Calculated properties

r2SCAN run on kesterite Ag2MnSnSe4 finished: ΔEf = -0.5 eV/atom
r2SCAN run on Er3Au3Sb4 [I-43d] finished: r2SCAN electronic dielectric constant = 22.89
HSE06 run on Cs2AgSb [Cmcm] finished: total magnetic moment per atom = 0.0 μB per atom
r2SCAN run on KTaB2O6 [Pmn21] finished: density = 4.16 g cm⁻³, formation energy with respect to competing phases = 9 meV/atom, cohesion energy = 6.59 eV/atom
r²SCAN+U+rVV10 run on monoclinic MoO2 [P21/c], spin-unpolarized finished: ΔEf = -1.9 eV/atom [lab value: MoO2 (monoclinic, P21/c): formation enthalpy -586 kJ/mol, or -2.02 eV/atom (298 K)]
r²SCAN+rVV10 run on YBiTe3 [R-3m] finished: average volume per atom = 35 Å³/atom
r2SCAN run on Rb5IO6 [C2/m] finished: total magnetic moment per atom = 0.0 μB per atom
r2SCAN run on CaCo2SiAs [P4/mmm] finished: total magnetic moment per atom = 0.0 μB per atom
the learned potential PET-MAD, at its own relaxed structure and not DFT's run on K2Bi4O9 [Cmm2] finished: equilibrium volume predicted by a machine-learned interatomic potential = 15.92 Å³/atom, E_form (relaxed and evaluated with an ML potential) = -1.236 eV/atom, energy relative to competing phases after MLIP-only relaxation = 54 meV/atom
r²SCAN+U run on TlFeO2 [Ima2] finished: calculated band gap Eg = 2.7 eV
DD-r²SCANH with spin-orbit coupling run on KBrF4 [I4/mcm] finished: smallest vertical gap relative to the band gap Eg, both from DD-r2SCANH = 0.04 eV
r2SCAN run on Fe2O(PO4) [I41md] finished: max. atomic moment = 3.71 μ_B, magnetization = 0.00 T, energetic preference for ferromagnetism over the lowest-lying alternative ordering = -85.1 meV per magnetic atom [lab value: Fe2O(PO4) (Pnma): ordered moment 4.22 μB (for Fe, the larger of two iron sites, at 12.1 K)]
the Wannier-Mott model (on r²SCAN's masses and permittivity) run on Ba2ZrSnO6 [P4/mmm] (remark: by the Wannier-Mott model) finished: calculated binding energy of the exciton associated with the optical gap = 0.16 eV
r2SCAN run on Be4BN [P4/mmm] finished: average volume per atom = 7 Å³/atom
r2SCAN run on K3Cu4S8 [Imm2] finished: density = 2.29 g cm⁻³, formation energy with respect to competing phases = 152 meV/atom, cohesion energy = 3.27 eV/atom, DOS(EF) = 0.16 per eV per atom
r²SCAN+rVV10 run on Y2ICl2 [C2/m] finished: calculated band gap Eg = 0.8 eV
HSE06 run on Sr2CuAlO4 [P21/m] finished: calculated band gap Eg = 2.8 eV
HSE06 run on M'-type TmTaO4 finished: average volume per atom = 12 Å³/atom
r²SCAN+U run on CaNiO3 [C2/c], spin-unpolarized finished: average volume per atom = 11 Å³/atom
r2SCAN run on Ni6Zn2B [P-3m1] finished: K0 = 192 GPa
HSE06 run on LiLaTiO4 [P4/nmm] finished: calculated band gap Eg = 4.0 eV
PBE run on NaBF4 [C2221] finished: density = 1.40 g cm⁻³, formation energy with respect to competing phases = 27 meV/atom, cohesion energy = 4.92 eV/atom [lab value: NaBF4 (orthorhombic, Cmcm): density 2.47 g/cm³]
HSE06 run on Ba3B4O8Cl2 [P2/c] finished: calculated direct band gap = 5.96 eV
r2SCAN run on Ti2HgC [P63/mmc] finished: total magnetic moment per atom = 0.0 μB per atom